Q: What does DFT-PBEsol give for a TiGeSi(001) slab (P2/c) (slab thickness = 6.5 Å)?
A: The work function is 4.1 eV.

Q: What does PBE+D4 give for Li_i[0] in beta-silicon nitride (cell size N_atoms = 28)?
A: The calculated widest gap near the Fermi level is 4.272 eV and the calculated gap between filled and empty levels is 0.000 eV.
Experiment gives undoped Si3N4 (amorphous) a band gap of 5.0 eV (stoichiometric).

Task: estimate the DFT-PBE result for O substituting for F in KNaGeF6 (F-43m) (4.17% O).
Answer: net spin moment of the cell 1.001 μB and largest spin moment on one atom 0.729 μB

Q: What does PET-MAD-S 1.6 (machine-learned potential) give for Ga substituting for Ge (next to 3 S) in SnGeSSe (Pm) (1 in 8) (remark: doubtful: it includes the strain energy of another functional's geometry)?
A: The substitution energy is 0.0 eV.

Task: estimate the DFT-PBEsol result for an intermetallic MnFeNi(110) slab (I4mm) (slab thickness = 6.9 Å).
Answer: density of states within about 0.2 eV of the Fermi level 1.296 states/eV per atom, spin polarisation near the Fermi level -18.10 % and largest spin moment on one atom 3.550 μB

Task: estimate the HSE06@PBE result for Sb4SSeTe4 (Pm).
Answer: calculated smallest direct gap 0.577 eV

Q: What does DFT-PBEsol give for a 2D form of Hf2ZrSe2S4?
A: The energy of mixing from Hf2ZrSe6 and Hf2ZrS6 as such sheets is -0.705 meV/atom.

Task: estimate the DFT (LDA) result for a 2D form of tin platinum sulfide (SnPtS4) (P2/m) (2-layer stack).
Answer: ionization potential 6.3 eV

Q: What does DFT (LDA) give for a pyrite-type palladium diselenide(001) slab (slab thickness = 9.3 Å) (remark: doubtful: it includes the strain energy of another functional's geometry)?
A: The surface energy is 0.6 J/m².

Q: What does DFT-PBE give for the (11-20) surface plane of ruthenium nitride (Ru2N) (R-3m) (slab thickness = 4.1 Å)?
A: The density of states within about 0.2 eV of the Fermi level is 1.108 states/eV per atom.

Task: estimate the DFT (r2SCAN) result for intermetallic Ru3Rh (Pm-3m).
Answer: calculated band gap 0.0 eV

Task: estimate the DFT (LDA) result for a 2D form of aluminum chloride (C2/m) (4-layer stack).
Answer: ionization potential 7.6 eV

Q: What does rVV10 give for SnGeS3 (P21/c)?
A: The lattice constant a is 7.302 Å, the lattice constant b is 10.23 Å, the lattice constant c is 6.980 Å, the density is 3.795 g/cm³, the mean distance to the nearest neighbour is 2.343 Å and the β of the conventional cell is 105.3 °.
When it is measured, b = 10.22, c = 6.873 Å (on the paper's own axes) and the density is 3.879 g/cm³ (monoclinic, calculated from X-ray cell).

Q: What does PBEsol+D3(BJ) give for Cs3Bi2AsF18 (P-3)?
A: The mean electron mass is 1.62 electron masses.

Task: estimate the DFT-PBEsol result for the (100) surface plane of iron cobalt boride (FeCoB2) (Pmn21) (slab thickness = 9.0 Å).
Answer: mean distance to the nearest neighbour 1.925 Å, distance between the film's outermost nuclei 7.418 Å and shortest distance between two atoms 1.792 Å

Q: What does DFT (r2SCAN) give for intermetallic TiMoCo (Ima2)?
A: The density of states within about 0.4 eV of the Fermi level is 0.986 states/eV per atom.

Task: estimate the DFT-PBE result for an InGaPSb(11-20) slab (R3m) (slab thickness = 8.6 Å).
Answer: calculated smallest direct gap 0.857 eV

Task: estimate the DFT (r2SCAN) result for Ag_Cd (site 1 of 2) in magnesium cadmium zinc oxide (MgCdZnO3) (Cm) (dopant: Ag, 16.7%).
Answer: calculated widest gap near the Fermi level 0.632 eV and calculated gap between filled and empty levels 0.231 eV

Q: What does DFT (r2SCAN) give for Ga substituting for Hg in SrHg (Pm-3m) (1 in 16)?
A: The lattice constant a is 3.962 Å, the mean distance from the doped site to its 8 nearest neighbours is 3.400 Å and the change in volume per atom is -0.320 %.

Q: What does DFT-PBEsol give for an ordered Mg0.5Cd0.5S(11-20) slab (P3m1) (slab thickness = 6.2 Å)?
A: The electron affinity is 3.4 eV.

Q: What does optB88-vdW give for a Ni3P2Cl2(010) slab (C2/m) (slab thickness = 6.3 Å)?
A: The work function is 5.5 eV.

Task: estimate the DFT-PBEsol result for the (110) surface plane of titanium niobium nitride (Ti2NbN3) (I4/mmm) (slab thickness = 4.3 Å).
Answer: surface energy 1.4 J/m²

Task: estimate the PET-MAD-S 1.6 (machine-learned potential) result for intermetallic Na2Au (I4/mcm).
Answer: energy of formation -0.3 eV per atom

Q: What does DFT-PBEsol give for the (001) surface plane of niobium tungsten titanium oxide (NbWTi2O8) (Immm) (slab thickness = 3.4 Å)?
A: The density of states within about 0.2 eV of the Fermi level is 0.623 states/eV per atom.